Computed values

A barium atom occupying a lutetium lattice site in LiLuC2O6 (space group R-3) (1 in 4) was studied in optB88-vdW, where its total magnetic moment per cell equals 1 μB and its largest atomic spin magnetic moment equals 0.060 μB.
A sheet of MnSnS4 was studied in hybrid DFT (HSE06), where its unit cell dimension a equals 3.548 Å, its lattice constant b equals 6.124 Å and its separation of the outermost nuclei along the surface normal equals 2.816 Å.
Within DFT (PBEsol), La2FePdO6(11-20) (space group R-3) (11.3 Å film) (remark: not the ground state) is found to have a largest atomic spin magnetic moment of 2.943 μB.
Pd2Ag2Al (space group I4/mmm) was studied in EAM (force field) (remark: doubtful: it relaxed to a cell whose proportions differ from the given one's by over 8%; without LO-TO splitting), where its maximum zone-center phonon frequency (no LO-TO splitting) equals 284 cm^-1.
Within MACE-MPA-0 (machine-learned potential), Be2Ge2PSbAs2 (space group P1) is found to have a formation energy from the elements of -0.11 eV atom⁻¹.
Sc3Pt2Ag3(10-10) (space group P-62m) (12.5 Å film) was studied in HSEsol, where its electronic DOS in a window of about ±0.2 eV centered on the Fermi energy equals 0.478 states/eV per atom.
Within HSE12s, a neutral Si vacancy in ThCr2Si2-type SrCo2Si2 (space group I4/mmm) (25-atom cell) is found to have an electronic DOS in a window of about ±0.4 eV centered on the Fermi energy of 0.319 states/eV per atom.
The (101) surface of Ti3Zn2Ga (space group P4/mmm) (8.1 Å film) was studied in DFT (PBEsol), where its electronic DOS in a window of about ±0.2 eV centered on the Fermi energy equals 1.395 states/eV per atom.
Within DFT (r2SCAN), BeAs2(001) (space group P2_1/c) (11.0 Å film) is found to have an E_vac − E_VBM of 5.28 eV.
MgYNi2Si2(11-20) (space group P-3m1) (4.0 Å film) was studied in DFT (r2SCAN), where its electronic DOS in a window of about ±0.2 eV centered on the Fermi energy equals 0.703 states/eV per atom.
Within PET-OMat-S (machine-learned potential), In6Te2SeS12 (space group I4/m) is found to have a formation energy from the elements of -0.36 eV atom⁻¹.
BaCa5As6 (space group Amm2) was studied in DFT (r2SCAN), where its formation energy from the elements equals -1.25 eV atom⁻¹.
A lithium atom occupying a mercury lattice site in AgHg2InTe4 (space group I-42m) (1 in 8) was studied in DFT (LDA) (remark: doubtful: it includes the strain energy of another functional's geometry), where its substitutional energy equals -0.99 eV.
Ru2PtCuAl2 (space group P4/mmm) was studied in DFT (PBEsol), where its mean atomic volume equals 13.3 Å3/atom.
Within optPBE-vdW, a neutral Ru-on-Ni antisite in RuIr6Ni (space group P4/mmm) (32-atom cell, from the pure elements) (remark: doubtful: it includes the strain energy of another functional's geometry) is found to have a defect formation enthalpy ΔH_f of -0.11 eV.
Within DFT (PBEsol), Ti4InSiC2(11-20) (space group P-6m2) (7.7 Å film) is found to have a surface energy γ of 2.52 J m-2.
Within DFT (PBEsol), Ga2In2P3As (space group Cmm2) is found to have an isotropic shear modulus μ (Hill approximation) of 38.48 GPa, a Young's modulus (Voigt–Reuss–Hill average) of 97.80 GPa, a ν (Hill average) of 0.271, a Vickers hardness predicted by an empirical model of 5.810 GPa, a longitudinal sound speed in the polycrystalline material of 5.057 km/s and a shear sound speed (polycrystalline) of 2.835 km/s.
Mg substituting for Hf in SrHfO3 (space group Pnma) (1 in 8) was studied in DFT (r2SCAN), where its unit cell dimension a equals 5.774 Å, its lattice constant b equals 8.158 Å, its c equals 5.766 Å, its average distance from the impurity site to the 6 nearest atoms equals 2.082 Å and its change in average atomic volume equals -0.537 %.
Tl2ReCl2Br4(001) (space group C2/m) (11.8 Å film) was studied in r2SCAN+rVV10 (remark: not the ground state), where its largest atomic spin magnetic moment equals 2.010 μB.
Within rVV10, a neutral titanium-on-tellurium antisite (next to 1 Mo and 2 W) in W2TiMoTe8 (space group Pmm2) (24-atom cell, from the pure elements) is found to have a defect formation enthalpy ΔH_f of 2.13 eV.
Within hybrid DFT (HSE06), Ge substituting for C in Ti2C (space group I41/amd) (1 in 8) is found to have an electronic DOS in a window of about ±0.4 eV centered on the Fermi energy of 0.365 states/eV per atom.
Within DFT (r2SCAN), the neutral cadmium vacancy (site 2 of 6) in Cd6SSeTe4 (space group Cm) (24-atom cell, from the pure elements) is found to have a defect formation enthalpy ΔH_f of 3.00 eV.
Within hybrid DFT (HSE06), Ti3AlO (space group Cmcm) is found to have a computed energy gap of 0.00 eV.
Experiment gives Ca2PbO4 (Pbam) a volume of 13.73 Å³/atom (diffraction). calcium plumbate (space group Fmmm) was studied in DFT (r2SCAN), where its mean atomic volume equals 15.2 Å3/atom.